Simulation summary

With PBE, we obtain for orthorhombic SiO2(010) surface [Pna2_1] (14.2 Å film) an ionisation energy of 8.1 eV. As measured, SiO2 (amorphous) has an ionisation energy of 9.4 eV.
With PBE0@PBE, we obtain for rh-In2O3(0001) surface (9.8 Å film) an ionisation energy of 8.0 eV. In experiments on In2O3 (Ia-3), the ionisation energy is 8.15 eV.
With PBEsol, we obtain for orthorhombic ordered Sc0.5Al0.5N(010) surface [Pmmn] (8.7 Å film) an ionisation energy of 4.0 eV.
Calculations on orthorhombic HfWO4(100) surface [Pmn2_1] (4.5 Å film) with LDA yield an ionisation energy of 2.9 eV.
With HSE06@PBE, we obtain for tetragonal Cd2HgTe3(100) surface [I-4m2] (9.4 Å film) an ionisation energy of 5.6 eV.
Calculations on the (001) face of galena (PbS) [Fm-3m] (18.0 Å film) with PBE yield an ionisation energy of 4.5 eV. As measured, PbS (Fm-3m) has an ionisation energy of 5 eV (photoemission threshold).
With LDA, we obtain for the (100) surface of monoclinic GaAlO3 [C2/m] (17.5 Å film) an ionisation energy of 7.1 eV.
With PBE+rVV10L, we obtain for rhombohedral BAlAsSb(11-20) surface [R3m] (3.9 Å film) an ionisation energy of 5.3 eV.
With LDA, we obtain for α-V2O5(010) surface [Pmmn] (17.3 Å film) an ionisation energy of 6.9 eV.
Calculations on rhombohedral KInS2(11-20) surface [R-3m] (7.8 Å film) with PBEsol yield an ionisation energy of 5.3 eV.
Calculations on a 2D slab of MoO3-II (2 layers) with r2SCAN+rVV10 yield an ionisation energy of 8.9 eV. In the lab, MoO3 (Pnma) shows an ionisation energy of 9.5 eV.
Calculations on a 2D slab of ordered InTe0.5S0.5 with LDA yield an ionisation energy of 5.2 eV.
Calculations on a 2D slab of monoclinic Li3AlGa2S6 [C2] (3 layers) with HSE06@PBE yield an ionisation energy of 7.4 eV.
Calculations on the (010) surface of Bi3SbSe2Te4 [Cm] (8.6 Å film) with PBEsol yield an ionisation energy of 4.7 eV.
With PBEsol, we obtain for trigonal Al3P2As(11-20) surface [P3m1] (5.9 Å film) an ionisation energy of 5.5 eV.
Calculations on a 2D slab of TiGaCl6 with r2SCAN yield an ionisation energy of 5.8 eV.
With PBE, we obtain for HP3-SiS2(110) surface (14.0 Å film) an ionisation energy of 6.8 eV.
Calculations on rocksalt BaSe(001) surface [Fm-3m] (13.3 Å film) with PBE+D3 yield an ionisation energy of 4.2 eV. In experiments on BaSe (cubic, Fm-3m), the ionisation energy is 4.7 eV (298 K, photoelectric threshold).
With BLYP, we obtain for tetragonal Sc2GaN3(001) surface [I4/mmm] (13.2 Å film) an ionisation energy of 3.2 eV.
Calculations on the (001) surface of monoclinic HfO2 [P21/c] (7.8 Å film) with PBEsol (remark: doubtful: the cells may differ in a second way, such as a distortion that only some of them made, so their differences needn't come from the stated change) yield an ionisation energy of 7.2 eV.
Calculations on a sheet of 3R-WS2 [R3m] (1 layer) with HSE03 yield an ionisation energy of 6.0 eV. Experimentally, WS2 (R3m) has an ionisation energy of 5.74 eV (film, 1 layer).
With rev-vdW-DF2, we obtain for a 2D slab of monoclinic HfSSe [P2/m] (2 layers) an ionisation energy of 5.9 eV.
Calculations on monoclinic In3PAsSb(010) surface [Cm] (6.6 Å film) with WC yield an ionisation energy of 4.8 eV.
Calculations on trigonal BeZnO2(11-20) surface [P3m1] (5.9 Å film) with PW91 yield an ionisation energy of 6.2 eV.
With LDA, we obtain for hexagonal Zr2N2S(11-20) surface [P6_3/mmc] (5.4 Å film) an ionisation energy of 6.4 eV.
With revPBE, we obtain for trigonal Rb4PtPdC4(11-20) surface [P-3m1] (10.7 Å film) an ionisation energy of 1.6 eV.
With RPBE, we obtain for the (001) surface of SrZrO3 [Pnma] (5.8 Å film) an ionisation energy of 4.9 eV.
Calculations on a 2D slab of rhombohedral BiSbTe3 [R-3m] (2 layers) with PBE+D3(BJ) yield an ionisation energy of 4.9 eV.
With LDA, we obtain for a 2D slab of rhombohedral Bi2Te2S [R-3m] (3 layers) an ionisation energy of 5.3 eV.
Calculations on the (110) surface of cubic SrF2 [Fm-3m] (10.4 Å film) with WC yield an ionisation energy of 6.0 eV. As measured, SrF2 (Fm-3m) has an ionisation energy of 10.96 eV (printed as work function, counted from valence band top).
Calculations on a 2D slab of romarchite (SnO) (4 layers) with LDA yield an ionisation energy of 4.5 eV. Experiment gives SnO (P4/nmm) an ionisation energy of 4.65 eV (film, p-type, measured in air, photoelectron spectroscopy in air).
Calculations on a 2D slab of monoclinic AgP2VSe6 [C2] (2 layers) with HSE03 (remark: doubtful: this k-mesh is coarse for a metal) yield an ionisation energy of 5.9 eV.